* KO3Cl phase II [R3m]: PBEsol average volume per atom 16.2 Å^3/atom [experimental value: KO3Cl (P21/m): volume 17.05 Å³/atom (diffraction)]